DFT results

Crystal, Space group, Case, Theory, Remark, Result, expt.
Hf2TiGa2 (100) surface, P4/mbm, d_slab = 3.5 Å, DFT (PBEsol), -, surface energy σ 2.33 J/m², -
HgZn4STe4, Cm, "neutral Zn self-interstitial (Zn_i), 30-atom cell, chemical potentials of the pure elements", r²SCAN+SOC, doubtful: it includes the strain energy of another functional's geometry, defect formation enthalpy ΔH_f 1.53 eV, -
CaTi2Ga4, I4/mmm, "neutral Ga interstitial, 28-atom cell, from the pure elements", hybrid DFT (HSE06), doubtful: it includes the strain energy of another functional's geometry, defect formation enthalpy ΔH_f 2.68 eV, -
ScAsTe (100) surface, P4/nmm, d_slab = 7.8 Å, DFT (LDA), doubtful: it includes the strain energy of another functional's geometry, surface energy σ 1.09 J/m², -
Ta5W, Cmmm, -, DFT (r2SCAN), -, density of states within about 0.4 eV of the Fermi energy 1.061 states/eV per atom, -
CdAl4As4S, R3m, "Zn dopant on an Al site (Zn_Al) (site 3 of 4), 1 out of 16", MACE-MPA-0 (machine-learned potential), -, ΔE_sub 1.01 eV, -
YRuO4 (001) surface, P21/c, d_slab = 10.8 Å, SevenNet-l3i5 (machine-learned potential), -, surface energy σ 0.88 J/m², -
MgAc2O4, I4/mmm, "P dopant on an O site (P_O) (next to 2 Mg), 1 out of 20", hybrid DFT (HSE06), -, calculated widest DOS gap near the Fermi level E_F 1.901 eV; calculated ε(lowest unoccupied) − ε(highest occupied) 1.901 eV; net spin magnetisation per cell 1 μ_B; largest local magnetic moment (spin contribution) 0.405 μ_B, -
YMn4Al8, I4/mmm, "neutral Y-on-Al antisite (12-fold site), 26-atom cell, from the pure elements", hybrid DFT (HSE06), doubtful: it includes the strain energy of another functional's geometry, defect formation enthalpy ΔH_f 2.90 eV, -
Ni2Si3, P63/mmc, "Pt dopant on a Ni site (Pt_Ni), 1 out of 12", DFT (r2SCAN), -, density of states within about 0.4 eV of the Fermi energy 0.262 states/eV per atom, -
ZrNb2Si2C5, P3m1, "Al substituting for Si (site 2 of 2), 1 in 8", DFT (r2SCAN), -, ΔE_sub -0.14 eV, -
HfAu5, C2/m, "(010) surface, 7.9 Å film", DFT (r2SCAN), -, mean nearest-neighbor separation 2.810 angstrom; film thickness t from the outermost nuclear positions 6.038 angstrom; shortest nearest-neighbor distance 2.754 angstrom, -
Ti4Mo, P-1, "neutral vacant Ti site (Va_Ti) (next to 4 Mo and 10 Ti), 30 atoms per supercell", DFT (r2SCAN), -, mean outward displacement of first-shell atoms from the defect site -0.178 angstrom; maximum change in position of a host atom 0.999 angstrom, -
BiSb3S2Se2Te2, Pm, -, rev-vdW-DF2, -, formation energy from the elements -0.28 eV/atom, -
Ta3Pd, Pm-3n, -, hybrid DFT (HSE06), -, density of states within about 0.4 eV of the Fermi energy 0.790 states/eV per atom, -
MgIn2GeO6, R3, "neutral Mg-on-In antisite (Mg_In) (site 1 of 2), 40 atoms per supercell", DFT (r2SCAN), -, net spin magnetisation per cell 1 μ_B; largest local magnetic moment (spin contribution) 0.109 μ_B, -
AgAlTe2, I-42d, "Rh substituting for Al, 1 in 8", hybrid DFT (HSE06), -, calculated widest DOS gap near the Fermi level E_F 0.456 eV; net spin magnetisation per cell 2 μ_B; largest local magnetic moment (spin contribution) 0.935 μ_B, "undoped AgAlTe2 (I-42d): band gap = 2.27 eV (300 K, room-temperature measurement quoted from Tell et al.)"
CaCoNiGe2, I-4m2, "neutral Co vacancy, 25-atom cell, from the pure elements", DFT (PBEsol), -, defect formation enthalpy ΔH_f 0.62 eV, -
Ru2Co3NiAl6, Pmmm, "neutral Al vacancy (next to 6 Al, 4 Co, 2 Ni and 2 Ru), 24-atom cell", DFT (r2SCAN), -, density of states within about 0.4 eV of the Fermi energy 0.522 states/eV per atom, -
MgYPd4Sn2 (10-10) surface, R-3m, d_slab = 5.3 Å, DFT (r2SCAN), -, density of states within about 0.2 eV of the Fermi energy 0.454 states/eV per atom, -
CrRu2, Pnma, "(100) surface, 5.1 Å film", DFT (LDA), doubtful: it includes the strain energy of another functional's geometry, surface energy σ 3.46 J/m², -
BaMnP2Se8 (10-10) surface, P-3, d_slab = 5.3 Å, EV93, doubtful, net magnetization 0.33 Bohr magnetons per atom, -
PdNi4, -, "thin film exposing the (110) face, around 8 Å thick, {210} surface in the parent cubic setting, substitutional Pt on the outermost Ni sites", HSEsol, -, electron work function 4.87 eV, -
PtAs, P-3m1, -, rev-vdW-DF2, -, density of states within about 0.4 eV of the Fermi energy 0.407 states/eV per atom, -